PBE+D3(BJ) gives 1T'-molybdenum ditelluride ((001) in-plane biaxial strain of +1%) a cell volume per atom of 24.5 Å3/atom. Measurements on unstrained MoTe2 (P63/mmc) find a volume of 24.96 Å³/atom (diffraction).

DFT-PBEsol gives cubic lithium bismuthide a cell volume per atom of 18.6 Å3/atom.

AM05 gives T2-V5B2Si ((001) in-plane biaxial strain of -1%) a cell volume per atom of 10.8 Å3/atom. Experiment gives unstrained V5B2Si (I4/mcm) a volume of 11.38 Å³/atom (diffraction).

DFT-PBE gives Ni2YP2 [#139] a cell volume per atom of 14.2 Å3/atom.

EAM (force field) predicts that PdCoFe2 [#123] (-0.8% strain applied along the [100] axis) has a cell volume per atom of 12.4 Å3/atom.

DFT-PBE predicts that Zr2N2O [#9] has a cell volume per atom of 13.1 Å3/atom.

DFT-PBEsol gives Zn3SSe2 [#36] ((100) in-plane biaxial strain of -1.5%) a cell volume per atom of 20.9 Å3/atom.

DFT (r2SCAN) gives W3Nb3C2N4 [#8] ((001) in-plane biaxial strain of +1.5%) a cell volume per atom of 10.7 Å3/atom.

DFT (LDA) gives SnHfO4 [#164] ((0001) in-plane biaxial strain of +1%) a cell volume per atom of 13.0 Å3/atom.

PET-MAD-S 1.6 (machine-learned potential) gives Mo4Nb [#69] a cell volume per atom of 16.2 Å3/atom.

PET-OMat-S (machine-learned potential) predicts that akimotoite (magnesium metasilicate) has a cell volume per atom of 9.1 Å3/atom. When it is measured, the volume is 8.75 Å³/atom (diffraction).

MACE-MPA-0 (machine-learned potential) predicts that ordered Ba0.5Ca0.5GeO3 [#123] has a cell volume per atom of 11.7 Å3/atom.